compound & space group & system & theory & remark & result & experiment \\
\hline
Ti2InC & P63/mmc & Ag substituting for In, 12.5% Ag & r2SCAN meta-GGA & - & cell length a 3.121 angstrom; lattice constant c 14.19 angstrom; average distance from the dopant site to its 12 nearest neighbors 3.069 angstrom; change in average atomic volume -0.549 % & - \\
FeNiAs4 & R-3m & - & DFT (PBEsol) & - & cell length a 4.082 angstrom; lattice constant c 19.53 angstrom; volumetric mass density 7.321 g cm⁻³; mean distance to the closest neighbouring atom 2.453 angstrom; minimum interatomic distance 2.424 angstrom & Fe0.5Ni0.5As2 (alloy, loellingite, Pnnm): density = 7.28 g/cm³ \\
rock-salt TlBr & Fm-3m & (001) surface, 13.5 Å film & r²SCAN+SOC & - & electron affinity (EA) 2.93 eV & - \\
WP & P-6m2 & - & DFT (PBEsol) & - & cell length a 3.215 angstrom; lattice constant c 3.193 angstrom & - \\
Ga3AlO6 & R3 & neutral Ga vacancy (site 3 of 3), 40-atom cell, from the pure elements & DFT (PBE) & - & formation enthalpy 8.56 eV & - \\
B2NP(11-20) slab & R3m & 8.7 Å thin film & HSEsol & - & electron affinity (EA) 4.21 eV & - \\
TiIn(110) slab & P4/mmm & 4.2 Å thin film & DFT (PBEsol) & - & specific surface energy 1.44 J/m² & - \\
Nb2W2S7Se & P3m1 & neutral Nb self-interstitial, vs. pure elements, 36 atoms/cell & PET-MAD-S 1.6 (machine-learned potential) & doubtful: it includes the strain energy of another functional's geometry & formation enthalpy 0.98 eV & - \\
CoIr & P4/mmm & - & r2SCAN meta-GGA & - & calculated energy gap 0.00 eV & - \\
demicheleite-(I) (BiSI) & Pnma & - & MACE-MPA-0 (machine-learned potential) & - & atomic volume 33.6 Å3/atom & volume = 29.62 Å³/atom (diffraction) \\
1T-SnSe2 & P-3m1 & sheet, 1 layer & PBE+D3 & - & cleavage energy 0.31 J/m² & - \\
WMo3O12 & Amm2 & free-standing 2D crystal, 2L & rev-vdW-DF2 & doubtful & valence band maximum below the vacuum level 8.20 eV & - \\